First-principles data

CoGa₂ (P4/mmm, No. 123); DFT (PBEsol); lowest zone-centre optic mode frequency (negative when imaginary) 115.2 cm-1
Y₂MnFeO₆ (Fm3̄m, No. 225); PET-OMat-S (machine-learned potential); lowest zone-centre optic mode frequency (negative when imaginary) -312.9 cm-1
K₄ZnSbAs (R3m, No. 160); PET-OMAD-S (machine-learned potential); lowest zone-centre optic mode frequency (negative when imaginary) 25.19 cm-1
ordered CdSe₀.₅Te₀.₅ (P3m1, No. 156), -1.5% biaxial strain in the (11-20) plane, other dimensions held; DFT-LDA; lowest zone-centre optic mode frequency (negative when imaginary) 22.47 cm-1
Na₂Mn₃TaO₈ (R3̄m, No. 166); MACE-MPA-0 (machine-learned potential) (remark: not the ground state); lowest zone-centre optic mode frequency (negative when imaginary) -321.9 cm-1
Bi₄O₃S₃ (C2, No. 5); MACE-MPA-0+D3(BJ) (machine-learned potential); lowest zone-centre optic mode frequency (negative when imaginary) 22.91 cm-1
theta-Al₂O₃; r2SCAN+rVV10; lowest zone-centre optic mode frequency (negative when imaginary) 198.5 cm-1
PbHgSTe (P4/mmm, No. 123); DFT (PBEsol); lowest zone-centre optic mode frequency (negative when imaginary) -55.55 cm-1
La3Ti2ScO9 (P4/mmm); MACE-MPA-0 (machine-learned potential); lowest zone-centre optic mode frequency (negative when imaginary) -103.8 cm-1
LiTaO₃ (Cmcm, No. 63); DFT (PBE); lowest zone-centre optic mode frequency (negative when imaginary) 78.95 cm-1; ⟨ε∞⟩ 3.201; polarization-averaged long-wavelength refractive index 1.789; vs observed: LiTaO3 (R3c): electronic permittivity 4.53 (single crystal, along c, 300 K, infrared reflectivity fit), refractive index 2.175 (single crystal, at 589 nm)
SnO2 (P42/nmc); PET-OMAD-S (machine-learned potential); lowest zone-centre optic mode frequency (negative when imaginary) 12.79 cm-1
TiSnS4 (I-4); DFT-LDA; lowest zone-centre optic mode frequency (negative when imaginary) 74.48 cm-1
ordered Ga₀.₅Al₀.₅P (R3m, No. 160), +3.6% shear strain between [0001] and [1-100]; PET-OMat-S (machine-learned potential); lowest zone-centre optic mode frequency (negative when imaginary) 72.99 cm-1
HfWO5 (Pmma), at 5 GPa; PET-MAD-S 1.6 (machine-learned potential); lowest zone-centre optic mode frequency (negative when imaginary) -231.7 cm-1
PtPdGeSi (Pm); SevenNet-l3i5 (machine-learned potential); lowest zone-centre optic mode frequency (negative when imaginary) 35.20 cm-1
TaS2, sheet, -2% biaxial strain in its plane; PET-OMat-S (machine-learned potential); lowest zone-centre optic mode frequency (negative when imaginary) 229.8 cm-1
Sr₂PNbTe₆ (P3̄m1, No. 164); MACE-MPA-0 (machine-learned potential); lowest zone-centre optic mode frequency (negative when imaginary) -71.94 cm-1
α-cristobalite SiO₂ (P4₁2₁2, No. 92), -1% biaxial strain in the (100) plane; DFT (PBEsol); lowest zone-centre optic mode frequency (negative when imaginary) 44.51 cm-1; ⟨ε∞⟩ 2.280; vs observed: unstrained SiO2 (P41212): electronic permittivity 2.2 (along c)
fluorite CeO₂, +1% uniaxial strain along [110]; DFT (PBE); lowest zone-centre optic mode frequency (negative when imaginary) 249.2 cm-1
MgCdS2 (P3m1), +1% uniaxial strain along [1-100], other dimensions held; DFT (PBE); lowest zone-centre optic mode frequency (negative when imaginary) 65.84 cm-1; ⟨ε∞⟩ 4.902; polarization-averaged long-wavelength refractive index 2.214
TaNb3C4 (Pmm2); DFT (PBE); lowest zone-centre optic mode frequency (negative when imaginary) 63.37 cm-1
PtGeSi (I4̄m2, No. 119); MACE-MPA-0 (machine-learned potential); lowest zone-centre optic mode frequency (negative when imaginary) 86.16 cm-1
α-alane (AlH₃), -1% uniaxial strain along [0001]; r2SCAN meta-GGA; lowest zone-centre optic mode frequency (negative when imaginary) 326.4 cm-1
HfGeO₄ (Cmmm, No. 65); DFT (PBE); lowest zone-centre optic mode frequency (negative when imaginary) 117.0 cm-1
ordered Ga₀.₅Sc₀.₅N (P3m1, No. 156), on the lattice of GaAlN2; r2SCAN meta-GGA; lowest zone-centre optic mode frequency (negative when imaginary) 113.2 cm-1
HfMo₃N₄ (C2/m, No. 12); MACE-MPA-0 (machine-learned potential); lowest zone-centre optic mode frequency (negative when imaginary) 103.7 cm-1
Zn2Cd2Se3Te (Pmm2); SevenNet-l3i5 (machine-learned potential); lowest zone-centre optic mode frequency (negative when imaginary) 38.55 cm-1
hcp Zr, +3.38% shear strain between [0001] and [1-100]; EAM (force field); lowest zone-centre optic mode frequency (negative when imaginary) 88.32 cm-1
ordered Al₀.₅Ga₀.₅As (P4̄m2, No. 115), on the lattice of AlGaP2; PET-OMAD-S (machine-learned potential); lowest zone-centre optic mode frequency (negative when imaginary) 47.04 cm-1
InAl₂Sb₃ (P3m1, No. 156); DFT (PBEsol); lowest zone-centre optic mode frequency (negative when imaginary) 35.26 cm-1
HgHF (F-43m); PET-MAD-S 1.6 (machine-learned potential); lowest zone-centre optic mode frequency (negative when imaginary) -377.5 cm-1
MgHgZn2O4 (P3m1); MACE-MPA-0 (machine-learned potential); lowest zone-centre optic mode frequency (negative when imaginary) 21.60 cm-1